DFT results

H₄Mn₂P₂SO₉ in P1, dopants on mutually distant sites | r²SCAN (remark: not the ground state; doubtful) | theoretical widest gap near the Fermi level 0.637 eV
Al₃Ga₃PAs₅ in P1, neutral vacant arsenic site (VAs) (site 1 of 5), 24 atoms/cell | HLE17 | theoretical widest gap near the Fermi level 0.214 eV | theoretical gap between filled and empty levels 0.000 eV
Cd₃SeTe₂ in P4̄m2, iodine on the tellurium site (ITe) (site 2 of 3), substitution level 1/8 | HSE | theoretical widest gap near the Fermi level 1.081 eV | theoretical gap between filled and empty levels 0.000 eV
WGdO₄Cl in C2/m, selenium on the chlorine site (SeCl), substitution level 1/4 | HSE (remark: doubtful) | theoretical widest gap near the Fermi level 1.710 eV
ZrSr₂GeO₆ in Fm3̄m, tin on the germanium site (SnGe), substitution level 1/4 | r2SCAN+D3(BJ)-ATM | theoretical widest gap near the Fermi level 4.909 eV | theoretical gap between filled and empty levels 4.909 eV
wurtz-stannite Cu₂MgSiS₄, chlorine on the sulfur site (ClS) (site 2 of 3), substitution level 1/16 | M08-SO | theoretical widest gap near the Fermi level 3.530 eV | theoretical gap between filled and empty levels 3.530 eV | net spin moment of the cell 1 μB | largest spin moment on one atom 0.308 μB; vs experimental value: undoped Cu2MgSiS4 (Pmn21): band gap = 3.2 eV (powder, UV/Vis/NIR diffuse reflectance)
hexagonal β-CuCNS, antimony on the copper site (SbCu), substitution level 1/8 | HSE | theoretical widest gap near the Fermi level 1.555 eV | theoretical gap between filled and empty levels 1.555 eV; vs experimental value: undoped CuCNS (P63mc): band gap = 3.6 eV
Mg2Cd3HgTe6 in P3m1 | PBEsol+D3(BJ) | theoretical widest gap near the Fermi level 0.448 eV | theoretical gap between filled and empty levels 0.448 eV
tetragonal calcium tungstate, strontium on the calcium site (SrCa), doped with 25% strontium | GGA-PBEsol | theoretical widest gap near the Fermi level 4.071 eV | theoretical gap between filled and empty levels 4.071 eV
Be₂PN₃ in Cmc2₁, antimony on the phosphorus site (SbP), substitution level 1/6 | HSE | theoretical widest gap near the Fermi level 5.575 eV | theoretical gap between filled and empty levels 5.575 eV
ZnTe in P6422, Hg substituting for Zn, 1 in 12 | HSE | theoretical widest gap near the Fermi level 1.055 eV | theoretical gap between filled and empty levels 1.055 eV; vs experimental value: undoped ZnTe (zincblende, F-43m): band gap = 2.3 eV
ordered Cd₀.₂₅Zn₀.₇₅O in Pm, indium on the cadmium site (InCd) (site 2 of 2), substitution level 1/4 | HSE | theoretical widest gap near the Fermi level 1.355 eV | theoretical gap between filled and empty levels 0.000 eV; vs experimental value: Cd0.25Zn0.75O (alloy, P63mc): band gap = 2.46 eV (film, near-band-edge luminescence)
Ba₂Se₃ in Cmc2₁, neutral vacant selenium site (VSe) (site 3 of 3), 30 atoms/cell | HSE | theoretical widest gap near the Fermi level 2.349 eV | theoretical gap between filled and empty levels 2.349 eV
CaB2C2 in I4/mcm, In substituting for Ca, 1 in 8 | HSE | theoretical widest gap near the Fermi level 0.415 eV | theoretical gap between filled and empty levels 0.000 eV
rutile (titanium dioxide), bromine on the oxygen site (BrO), doped with 6.25% bromine | HSE | theoretical widest gap near the Fermi level 3.220 eV | theoretical gap between filled and empty levels 0.000 eV | net spin moment of the cell 1 μB | largest spin moment on one atom 0.179 μB; vs experimental value: undoped TiO2 (rutile, P42/mnm): band gap = 3.05 eV
ZrBi₂CaO₆ in R3 | B1WC | theoretical widest gap near the Fermi level 4.432 eV | theoretical gap between filled and empty levels 4.432 eV